First-principles data

tetragonal Al<sub>2</sub>AsSb (#115) / GGA-PBEsol (remark: without LO-TO splitting) / highest zone-center phonon frequency: 356 cm-1
trigonal Be<sub>2</sub>BiBr (#156), keeping the Be<sub>2</sub>BiI lattice / PBE+D3(BJ) / lowest optical phonon at the zone centre (negative if imaginary): -141.4 cm⁻¹
trigonal AlGa<sub>2</sub>N<sub>3</sub> (#156), biaxial ε<sub>∥</sub> = +2.4%, (10-10) plane / GGA-PBE / lattice constant c: 15.89 Å / density: 4.899 g/cm³ / mean distance to the nearest neighbour: 1.952 Å / shortest distance from Ga to its first shell of neighbours: 1.963 Å / longest distance from Ga to its first shell of neighbours: 2.022 Å / strain normal to the (10-10) plane: -1.342 %
rhombohedral CFeP (#166) / rev-vdW-DF2 / density: 4.488 g/cm³ / mean distance to the nearest neighbour: 1.985 Å / lattice constant a: 2.543 Å / lattice constant c: 39.17 Å / mean distance from the Fe site to its 15 nearest neighbours: 2.848 Å
face-centered cubic Rh / GGA-PBEsol / density of states within about 0.2 eV of the Fermi level: 1.216 states/eV per atom / mean Fermi velocity: 6.429 10⁵ m/s
rhombohedral Cr<sub>2</sub>In<sub>2</sub>O<sub>7</sub> (#166) / PBE+U / lattice constant a: 6.961 Å / lattice constant c: 17.74 Å
rhombohedral GaInO<sub>3</sub> (#161), uniaxial strain ∥ [0001]: +4.5% / r²SCAN (remark: doubtful) / hole mass (harmonic mean over directions): 1.444 m_e
Na2MnSnO4 (Pmn21) / PBE+U / lattice constant a: 6.925 Å / lattice constant b: 6.435 Å / lattice constant c: 5.658 Å
Be2Hf2AlSb (P-6m2), +0.8% biaxial strain in the (0001) plane / rVV10 / density of states within about 0.2 eV of the Fermi level: 0.174 states/eV per atom
SiO2 (P6222), +3% biaxial strain in the (11-20) plane / HSE / calculated band gap: 7.28 eV; vs expt.: unstrained SiO2 (phase not stated): band gap 9.0 eV (300 K)
tetragonal GaIn<sub>3</sub>Te<sub>4</sub> (#121) / GGA-PBEsol / formation energy: -0.29 eV/atom
trigonal InN<sub>2</sub>Y (#156) / revTPSS / formation energy: -0.82 eV/atom
rhombohedral Hf<sub>2</sub>N<sub>5</sub>Ti<sub>2</sub>Zr (#160), biaxial ε<sub>∥</sub> = -1.5%, (0001) plane / PET-OMat-S (machine-learned potential) / volume: 10.8 Å³/atom
tetragonal O<sub>3</sub>W (#129) / LDA / volume: 13.7 Å³/atom; vs expt.: volume 13.83 Å³/atom (diffraction)
orthorhombic Ge<sub>3</sub>NiPt<sub>5</sub>Si (#38), [010], [100] shear strain component = +0.75% / GGA-PBEsol / density of states within about 0.2 eV of the Fermi level: 0.407 states/eV per atom / energy relative to the unstrained cell: 0.168 meV/atom / shear stress: 0.468 GPa
cubic Ga<sub>3</sub>V (#223) / GGA-PBE (remark: not the ground state) / density of states within about 0.2 eV of the Fermi level: 1.054 states/eV per atom / spin polarisation near the Fermi level: 31.77 % / largest spin moment on one atom: 1.745 μB